Simulation summary

## hexagonal Ti5Si3C (P63/mcm), under biaxial strain of +1.5% in the (0001) plane
DFT-PBEsol results
density of states within about 0.4 eV of the Fermi level: 0.579 states/eV per atom
energy relative to the unstrained cell: 7.042 meV/atom
mean in-plane stress, positive in tension: 5.646 GPa

## Ba3ZrTi2O9 (P4mm), +2.25% biaxial strain in the (001) plane, other dimensions held
DFT (r2SCAN) results
calculated smallest direct gap: 2.301 eV

## tetragonal ordered In0.5Al0.5P (P-4m2), uniaxial strain ∥ [001]: -1%
GW (G0W0 from PBEsol) results
calculated smallest direct gap: 2.344 eV
experiment: In0.5Al0.5P (zincblende random alloy, F-43m): smallest direct gap 2.6 eV (film, low-temperature optical absorption)

## tetragonal Ta2MoC3 (I4/mmm), uniaxial strain ∥ [100]: -1%
PET-OMat-S (machine-learned potential) results
volume: 11 Å³/atom

## AuSn2Sb2 (C2/c)
LAK results
density of states within about 0.2 eV of the Fermi level: 0.381 states/eV per atom

## FeCl2, two-dimensional crystal, lattice parameters set to FeBr2 values
WC results
density of states within about 0.2 eV of the Fermi level: 1.125 states/eV per atom
spin polarisation near the Fermi level: -100 %
largest spin moment on one atom: 3.518 μB

## L10 MnPd (P4/mmm)
DFT-PBEsol results
remark: not the ground state
mean Fermi velocity: 5.669 10⁵ m/s
spin polarisation near the Fermi level: -36.55 %
largest spin moment on one atom: 3.775 μB
experiment: MnPd (CuAuI type, P4/mmm): ordered moment 4.4 μB (for Mn, 298 K, neutron diffraction)

## hexagonal Li2Zn (P6/mmm)
DFT (r2SCAN) results
elastic constant C13: 8.39 GPa
elastic constant C33: 97.10 GPa
elastic constant C44: 9.84 GPa
Poisson's ratio (Hill average): 0.253
longitudinal speed of sound in a polycrystal: 4.435 km/s
transverse speed of sound in a polycrystal: 2.550 km/s

## orthorhombic Cd4SSe2Te (Pmm2), uniaxial strain ∥ [010]: -2%
PET-OMAD-S (machine-learned potential) results
energy relative to the unstrained cell: 1.570 meV/atom
uniaxial stress, positive in tension: -0.872 GPa

## rhombohedral ordered Ge0.4Si0.6C (R3m)
DFT-PBEsol results
density: 4.396 g/cm³
mean distance to the nearest neighbour: 1.906 Å
lattice constant a: 3.136 Å
lattice constant c: 38.53 Å
mean distance from the Ge site to its 4 nearest neighbours: 1.949 Å

## zinc-blende CdTe (F-43m), -1.2% uniaxial strain along [110]
PET-OMat-S+D3(BJ) (machine-learned potential) results
volume: 35 Å³/atom
experiment: unstrained CdTe (F-43m): volume 34.01 Å³/atom (diffraction)

## hexagonal GaBNAs (P-6m2), 1.5 GPa
PBEsol+D3(BJ) results
remark: doubtful: it relaxed to a cell whose proportions differ from the given one's by over 8%
calculated band gap: 0.3 eV

## NaCu3HfSe4 (P-43m)
MACE-MPA-0 (machine-learned potential) results
longitudinal speed of sound in a polycrystal: 3.296 km/s
transverse speed of sound in a polycrystal: 1.521 km/s
elastic Debye temperature: 176.3 K

## hexagonal BaSnGe3O9 (P-6c2), under biaxial strain of +2.4% in the (10-10) plane
MACE-MPA-0 (machine-learned potential) results
energy relative to the unstrained cell: 9.064 meV/atom
mean in-plane stress, positive in tension: 3.763 GPa

## orthorhombic PtNiSi3 (Pnma)
DFT-PBE results
lattice constant a: 15.10 Å
lattice constant b: 3.191 Å
lattice constant c: 6.063 Å

## tetragonal LaPb2TaO6 (P4/mmm)
DFT-PBE results
density: 8.329 g/cm³
mean distance to the nearest neighbour: 2.263 Å
lattice constant a: 4.363 Å
lattice constant c: 8.694 Å
mean distance from the La site to its 6 nearest neighbours: 2.265 Å

## tetragonal CaCu2Si2 (I4/mmm)
DFT-PBEsol results
density of states within about 0.2 eV of the Fermi level: 0.302 states/eV per atom
Drude plasma energy (mean over directions): 5.920 eV
Drude plasma energy (in the basal plane): 5.527 eV
Drude plasma energy (along c): 6.636 eV
resistivity times mean free path, ρλ (mean over directions): 11.96 10⁻¹⁶ Ω m²
resistivity times mean free path, ρλ (in the basal plane): 13.69 10⁻¹⁶ Ω m²

## trigonal Li2BiGaO4 (P-3m1)
MACE-MPA-0 (machine-learned potential) results
volume: 14 Å³/atom

## trigonal Pd2Co7Sn3 (P3m1)
PET-OMat-S (machine-learned potential) results
remark: without LO-TO splitting
highest zone-center phonon frequency: 251 cm-1

## rhombohedral ordered Ge0.1Si0.9 (R3m), under biaxial strain of -0.75% in the (0001) plane
GFN1-xTB (tight binding) results
volume: 22 Å³/atom

## Sb8Te3Se9 (Pm), +1% uniaxial strain along [010], other dimensions held
PET-OMat-S+D3(BJ) (machine-learned potential) results
energy relative to the unstrained cell: 0.564 meV/atom
uniaxial stress, positive in tension: 0.622 GPa

## orthorhombic KCu2NbSe4 (Ama2)
PBEsol0 results
calculated smallest direct gap: 3.025 eV

## Hf2Ni3Si4 (Cmce), +3% biaxial strain in the (001) plane, other dimensions held
PW91 results
density of states within about 0.4 eV of the Fermi level: 0.439 states/eV per atom

## monoclinic Au3Ag4In5 (Cm), under biaxial strain of -0.75% in the (010) plane
SevenNet-0 (machine-learned potential) results
volume: 21 Å³/atom

## tetragonal LaLuAl2O6 (P4/mmm), 7.5 GPa
DFT (r2SCAN) results
lattice constant a: 3.683 Å
lattice constant c: 7.361 Å
density: 7.712 g/cm³
mean distance to the nearest neighbour: 1.980 Å
shortest distance from Lu to its first shell of neighbours: 2.557 Å
longest distance from Lu to its first shell of neighbours: 2.605 Å

## orthorhombic CaSrSn2O6 (Pmm2)
DFT-PBE results
volume: 14 Å³/atom

## tetragonal TiWRu2 (P4/mmm)
DFT-PBEsol results
volume: 14 Å³/atom

## monoclinic In3Se2S (Cm), under biaxial strain of -1% in the (100) plane
PBE+D3(BJ) results
mean electron effective mass: 0.09 m_e

## NbV3O8 (Immm)
DFT-PBEsol results
volume: 10 Å³/atom

## ordered Mg0.5Cd0.5Cl2, two-dimensional crystal, lattice parameters set to MgZnCl4 values
DFT-PBEsol results
calculated smallest direct gap: 4.383 eV

## orthorhombic Pb2TiHfO6 (Pmm2)
DFT (LDA) results
volume: 13 Å³/atom

## monoclinic SrZrZn4Sb4 (P2/m), under biaxial strain of +1.5% in the (001) plane
DFT-PBEsol results
calculated band gap: 0.0 eV